{"compound": "Zr3Sc3Ru2Pt4", "space_group": "I4/mmm, #139", "method": "PBEsol", "atomic volume [Å³ per atom]": 17}
{"compound": "Tl2SnTe", "space_group": "I-42d, #122", "method": "r2SCAN", "atomic volume [Å³ per atom]": 39}
{"compound": "Fe3As2", "space_group": "P-3m1, #164", "method": "SevenNet-0 (machine-learned potential)", "atomic volume [Å³ per atom]": 14}
{"compound": "Na2TlBiI4Br2", "space_group": "P1, #1", "method": "PET-OMat-S (machine-learned potential)", "atomic volume [Å³ per atom]": 41}
{"compound": "InAl2BN4", "space_group": "P-42m, #111", "system": "pressure: 5 GPa", "method": "SCAN", "atomic volume [Å³ per atom]": 10}
{"compound": "Zr3Mo", "space_group": "Cmmm, #65", "method": "PET-OMAD-S (machine-learned potential)", "atomic volume [Å³ per atom]": 20}
{"compound": "Mg2ZnTe3", "space_group": "Cc, #9", "method": "AM05", "atomic volume [Å³ per atom]": 32}
{"compound": "Cs2PdF3Cl", "space_group": "Amm2, #38", "method": "PBEsol", "atomic volume [Å³ per atom]": 26}
{"compound": "Li3N", "space_group": "Pm-3m, #221", "method": "vdW-DF-cx", "atomic volume [Å³ per atom]": 15, "measured": "Li3N (P6/mmm): volume = 11.36 Å³/atom (diffraction)"}
{"compound": "PdAuNiSn2", "space_group": "P3m1, #156", "system": "-0.5% isotropic strain within the (10-10) plane", "method": "MACE-MPA-0 (machine-learned potential)", "atomic volume [Å³ per atom]": 19}
{"compound": "BePb2SSe2", "space_group": "P-3m1, #164", "method": "MS1", "atomic volume [Å³ per atom]": 23}
{"compound": "AgScGeS4", "space_group": "I-4", "method": "AM05", "atomic volume [Å³ per atom]": 25}
{"compound": "ordered Hf0.5Ti0.5Te2", "space_group": "P2/m, #10", "method": "r2SCAN+D3(BJ)", "atomic volume [Å³ per atom]": 29}
{"compound": "YRh2NiB", "space_group": "P4/mmm, #123", "system": "-1% strain applied along the [100] axis", "method": "PET-MAD-S 1.6 (machine-learned potential)", "atomic volume [Å³ per atom]": 14}
{"compound": "Ba3Tl2O6", "space_group": "I4/mmm, #139", "method": "MS1", "atomic volume [Å³ per atom]": 19}
{"compound": "Ir3Ga2Al", "space_group": "P4/mmm", "system": "+1.5% biaxial strain in the (001) plane", "method": "SevenNet-0 (machine-learned potential)", "atomic volume [Å³ per atom]": 14}